Calculated properties

compound  symmetry  system  experiment  theory  result
Sc2Co3Si5 (scandium cobalt silicide)  Ibam  (021) surface  -  DFT-r2SCAN  work function 4.52 eV
SbTeI (antimony telluride iodide)  C2/m  -  SbTeI (phase not stated): optical gap = 1.25 eV (along c, E parallel to c)  G0W0 with spin-orbit coupling  calculated band gap 1.29 eV
RhAl2Si2 (rhodium aluminum silicide)  C2/m  -  -  DFT-r2SCAN  shear modulus 50 GPa; Young's modulus 134 GPa
Cs2GeSe3  C2/m  -  -  r²SCAN+rVV10  formation energy -1.07 eV/atom
La3O3Se  R-3  -  -  r²SCAN, of the electrons alone, at long wavelengths  birefringence 0.175; refractive index 2.901
stibnite antimony(III) sulfide  Pnma  -  volume = 24.37 Å³/atom (diffraction)  r²SCAN+rVV10  volume 24.7 Å³/atom
La2NiTiO6 (lanthanum nickel titanium oxide)  P21/c  -  -  Meep, on r²SCAN+U with the gap of HSE06  wire-grid extinction ratio at 248 nm 9.1 dB; wire-grid transmittance at 248 nm 71 %
Sr6SnO8 (strontium tin oxide)  Fm-3m  (111) surface  -  DFT-r2SCAN  surface energy 1.26 J/m2
cubic niobium(IV) carbide  -  -  -  DFT-r2SCAN  net magnetic moment 0.00 μB/atom
Pt2B (platinum boride)  P63/mmc  -  -  G0W0 from r²SCAN  lifetime of electrons at 2 eV by G0W0 8.6 fs; inelastic mean free path of electrons at 2 eV by G0W0 6.9 nm; inelastic mean free path of electrons at 5 eV by G0W0 1.74 nm; lifetime of holes at 2 eV by G0W0 5.1 fs; inelastic mean free path of holes at 2 eV by G0W0 2.3 nm
Ag2CuRuO4  P2/m  double counting: following, kelvin: 600  -  r²SCAN+DMFT at 600 K, paramagnetic  paramagnet's gap by DMFT 0.0 eV; paramagnet's largest lasting local moment along one axis by DMFT 1.62 μB; largest instantaneous local moment along one axis by DMFT 2.00 μB
Sc2V4O9 (scandium vanadium oxide)  P-3c1  (01-12) surface  -  DFT-r2SCAN  ionization energy 3.62 eV
triclinic bismuth orthotantalate  -  -  -  DFT-r2SCAN  electronic permittivity by r2SCAN 5.57
epsilon-InSe  P-6m2  -  -  r²SCAN+rVV10  volume 29.4 Å³/atom
Sr2La2MgSn3O12  P1  -  -  DFT-r2SCAN  lattice thermal conductivity in its best direction at 300 K by the Boltzmann equation in r2SCAN 4.34 W/(m K)
Pd2Al intermetallic  Pnma  -  -  r²SCAN, from the optical spectrum  plasma energy of the free electrons 5.02 eV